Calculated properties

InAlN2 (Pmc21), -0.8% biaxial strain in the (010) plane
functional: vdW-DF-cx
calculated direct gap E_g,dir: 1.386 eV
observed: Al0.5In0.5N (alloy, wurtzite, P63mc): optical gap 2.56 eV (film, sputtered on sapphire, degenerate n-type 10^20-10^21 cm-3, Burstein-Moss shifted)

ordered Sr0.8Ca0.2S (I4/mmm, No. 139)
functional: r²SCANh
calculated direct gap E_g,dir: 3.538 eV

CsBr (P63/mmc), on the lattice of CsI
functional: PBEsol
calculated direct gap E_g,dir: 3.918 eV
observed: unstrained CsBr (Pm-3m): band gap 7.3 eV

SrMgC2O6 (R-3), +2% biaxial strain in the (0001) plane, other dimensions held
functional: PBEsol+D3(BJ)
calculated direct gap E_g,dir: 5.138 eV

Na2PbGeSe4 (Cm), +2.25% biaxial strain in the (010) plane
functional: LC-ωPBE
calculated direct gap E_g,dir: 6.791 eV

InAuI2 (C2/m, No. 12), under uniaxial strain of +1% in the [100] direction, other dimensions fixed
functional: HSE06
calculated direct gap E_g,dir: 2.031 eV
energy difference ΔE with respect to the unstrained lattice: 0.325 meV/atom
uniaxial tensile stress (negative in compression): 0.244 GPa

ScAlN2 (P-3m1)
functional: LDA
calculated direct gap E_g,dir: 1.259 eV

K3RbBr4 (Cmmm), on the lattice of K3RbCl4
functional: r²SCAN
calculated direct gap E_g,dir: 5.425 eV

ordered Ga0.2Al0.8N (I-4, No. 82), at a pressure of 10 GPa
functional: HSE06
calculated direct gap E_g,dir: 4.994 eV

ZrSn2S3Se3 (P3m1)
functional: evGW0@r²SCAN
calculated direct gap E_g,dir: 2.147 eV

gamma-Sr2GeSe4, -0.75% (001) biaxial strain
functional: HSE06
calculated direct gap E_g,dir: 2.700 eV
observed: unstrained Sr2GeSe4 (Ama2): band gap 2.0 eV (optical)

Sr3Ti2SnO9 (P-3m1, No. 164)
functional: DD-RSH-CAM
calculated direct gap E_g,dir: 5.639 eV

ordered Ga0.75Al0.25As (Pmm2, No. 25)
functional: HSE06
calculated direct gap E_g,dir: 1.700 eV
observed: Ga0.75Al0.25As (alloy, F-43m): band gap 1.81 eV (film, 300 K, direct, reflectivity)

beta-SiC, +2.25% shear, axes [110] and [001]
functional: LDA
calculated direct gap E_g,dir: 4.361 eV
observed: unstrained SiC (3C, F-43m): smallest direct gap 6.0 eV (298 K)

ordered CaS0.5Se0.5 (R3m, No. 160), fixed Sr2SSe cell
functional: HSE06
calculated direct gap E_g,dir: 3.314 eV

CsPb2F5 (I4/mmm, No. 139), uniaxial strain ∥ [100]: -1.6%
functional: WC
calculated direct gap E_g,dir: 3.548 eV